First-principles data

FeRe₃O₁₂ [I2₁3] by r2SCAN+U => density 2.85 g cm⁻³, energy above the convex hull of competing phases 21 meV per atom
ScSn2NbO6 [Pc] by HSE06 => calculated minimum direct band gap 3.29 eV
ScICl [C2/m] by r2SCAN+rVV10 => volume 27.9 A^3/atom
Ta₂NiOs [Fm3̄m] by r2SCAN => calculated E_gap 0.00 eV
Li₂MnFeO₄ [P2/m] by r2SCAN+U => volume 9.2 A^3/atom
KMn₂F₆ [Fm3̄m] by r2SCAN+U => site magnetic moment (max.) 3.87 Bohr magnetons, J_s 0.81 T, absolute spin polarisation at the Fermi level 100 %, energy of the lowest non-ferromagnetic order relative to the ferromagnetic state 17.9 meV per magnetic atom
NbO₂ [P2₁/c] by r2SCAN+rVV10 => calculated E_gap 0.00 eV; vs observed: NbO2 (I41/a): band gap = 0.88 eV
HgI₂ [Pnma] by r2SCAN+D4 => volume 40.9 A^3/atom; vs observed: HgI2 (P42/nmc): volume = 39.67 Å³/atom (200 K, diffraction)